Crystal	Space group	Case	experiment	Method	Remark	Highest zone-center phonon frequency [cm⁻¹]
MoZrN₂	No. 129	-	-	SevenNet-0 (machine-learned potential)	without LO-TO splitting	479
NaCl-type RbH	-	-	-	GGA-PBEsol	without LO-TO splitting	432
LuPdGe	P63mc	-	-	MACE-MPA-0 (machine-learned potential)	without LO-TO splitting	198
AlH3	R-3c	at 4.5 GPa	-	DFT-LDA	without LO-TO splitting	1976
tetragonal MoB	-	-	-	PET-OMAD-S (machine-learned potential)	without LO-TO splitting	659
CuAg2Sn	Fm-3m	-	-	GGA-PBEsol	without LO-TO splitting	148
Sc₃In	No. 221	-	-	GGA-PBEsol	without LO-TO splitting	232
NbAs2	C2/m	-	highest zone-centre phonon 300 cm⁻¹ (monoclinic, single crystal, 10 K, polarized Raman scattering)	GGA-PBEsol	without LO-TO splitting	296